1. titanium bismuth oxide Ti8BiO7 (#65): DFT (PBE) a-axis length 7.853 Å, b 16.92 Å, unit-cell edge length c 3.030 Å, density 5.807 g/cc, mean nearest-neighbour (NN) spacing 2.076 Å, d_min(Ti–first shell) 1.981 Å
2. yttrium titanium oxide YTiO3 (#221), cell parameters taken from YAlO3: DFT (r2SCAN) mean nearest-neighbour (NN) spacing 1.993 Å, mean Ti-site bond distance (CN = 6) 1.841 Å
3. tetradymite-type Sb2SeTe2 (#166), -0.75% isotropic strain within the (0001) plane: DFT-LDA strain energy E_s 0.825 meV/atom, average of the two in-plane principal stresses (tension taken as positive) -0.621 GPa
4. Ge2Si5C5 (#8): DFT (PBE) formation enthalpy 0.51 eV per atom
5. MgSnO2 (P4mm): LDA (VWN) computed lowest direct band-gap energy E_dir 2.017 eV
6. FePtNi2 intermetallic (#164): DFT (PBE) formation enthalpy -0.02 eV per atom
7. In2SbF, two-dimensional crystal: DFT (PBEsol) (remark: doubtful) conduction band minimum below the vacuum level 3.60 eV
8. hafnium tungsten silicide HfWSi4 (#38): DFT (PBE) average volume per atom 15.2 Å3/atom
9. SnGe4SeTe4 (#8), +1% isotropic strain within the (010) plane: DFT (r2SCAN) distance from tellurium to the furthest atom in its first coordination sphere 3.409 Å, (010) out-of-plane strain -0.475 %
10. tin carbide Sn7C (#156): TPSS computed band gap E_g 0.00 eV
11. stannite SnHgCu2Se4, [001] axis strained by +4.5%, remaining dimensions unchanged: r2SCAN0 computed lowest direct band-gap energy E_dir 1.031 eV; vs experimental value: unstrained SnHgCu2Se4 (stannite, I-42m): band gap 0.17 eV (300 K, direct)
12. L12 Cu3Pd: DFT (PBEsol) compression modulus 176 GPa
13. chromium niobium carbide Cr2Nb4C3 (#164), cell parameters taken from Ta2Nb4C3: PW91 maximum site-projected spin moment 0.000 μ_B
14. hafnium chromium arsenide HfCrAs4 (#8): PET-OMat-S (machine-learned potential) compression modulus 121 GPa
15. gamma′-AlNi3 (#221): DFT (PBEsol) formation enthalpy -0.43 eV per atom; vs experimental value: formation enthalpy -153.1 kJ/mol (cubic, 298 K)
16. MoSTe (#156): PBE+D3(BJ) formation enthalpy -0.57 eV per atom
17. Ba2PCl (#166), uniaxial strain ∥ [1-100]: +3%: DFT-LDA average volume per atom 32.9 Å3/atom; vs experimental value: unstrained Ba2PCl (R-3m): volume 35.15 Å³/atom (diffraction)
18. lithium copper nickel oxide LiCuNiO2 (#62): DFT (r2SCAN) computed gap between occupied and unoccupied bands at the sampled k-points (may overestimate the band gap, reported as 0 below 0.1 eV) 0.00 eV
19. strontium titanium bismuth oxide Sr2TiBiO6 (#123), cell parameters taken from Sr2TiTaO6: DFT (PBE) density of electronic states g(E) within roughly 0.2 eV on either side of the Fermi level 0.084 states/eV per atom
20. Mn2SrAs2O8 (#148): DFT (r2SCAN) magnetic moment per atom 0.00 Bohr magnetons per atom
21. ordered Mg0.5Cd0.5Te (#115): HSE06@PBE computed lowest direct band-gap energy E_dir 2.255 eV
22. strontium iron tin oxide SrFe2SnO6 (#123): hybrid DFT (HSE06) maximum site-projected spin moment 3.571 μ_B
23. Sb2Te3, two-dimensional crystal, uniaxial strain ε_xx = +0.8%, x ∥ shortest lattice vector: DFT-LDA lowest optical phonon frequency at Γ (imaginary shown as negative) 50.19 cm-1
24. lanthanum lutetium aluminum oxide LaLuAl2O6 (#44): PBE0@PBE computed band gap E_g 7.11 eV
25. tantalum molybdenum sulfide TaMo3S8 (#44), +1.5% isotropic strain within the (010) plane: DFT-LDA density of electronic states g(E) within roughly 0.4 eV on either side of the Fermi level 0.268 states/eV per atom, strain energy E_s 6.703 meV/atom, average of the two in-plane principal stresses (tension taken as positive) 4.136 GPa
26. zinc bismuth bromide Zn2BiBr (#166): MACE-MPA-0 (machine-learned potential) (remark: doubtful: it relaxed to a cell whose proportions differ from the given one's by over 8%; without LO-TO splitting) highest-frequency Γ mode without LO–TO splitting 129 cm-1
27. sodium chloride NaCl: DFT (PBE) low-frequency dielectric constant 6.2; vs experimental value: static permittivity 5.62 (293 K, at 2 MHz)
28. Cr2Ba3TeO9 (#186): PBE+U a-axis length 5.809 Å, unit-cell edge length c 14.37 Å
29. zirconium sulfide ZrS2 (#14): PET-OMAD-S (machine-learned potential) arithmetic mean of the Voigt and Reuss shear moduli 35.83 GPa, Young's modulus (Voigt–Reuss–Hill average) 89.69 GPa, Poisson's ratio from the Hill-averaged bulk and shear moduli 0.252, isotropic aggregate V_P 4.986 km/s, transverse elastic wave velocity in the polycrystal 2.873 km/s, Debye temperature derived from elastic moduli 351.0 K
30. RuCu3 intermetallic (#187), cell parameters taken from NiCu3: DFT (PBE) density of electronic states g(E) within roughly 0.2 eV on either side of the Fermi level 0.700 states/eV per atom, ⟨v_F⟩ 4.870 10⁵ m/s
31. LiCr3O8 (Pnnm), +1% uniaxial strain along [001]: r2SCAN0 (remark: not the ground state) maximum site-projected spin moment 2.431 μ_B
32. hafnium titanium aluminum nitride Hf2Ti2AlN3 (#194), +1% isotropic strain within the (0001) plane: DFT (r2SCAN) a-axis length 3.132 Å, unit-cell edge length c 23.81 Å, density 8.565 g/cc, mean nearest-neighbour (NN) spacing 2.259 Å, d_min(Hf–first shell) 2.203 Å, distance from hafnium to the furthest atom in its first coordination sphere 2.266 Å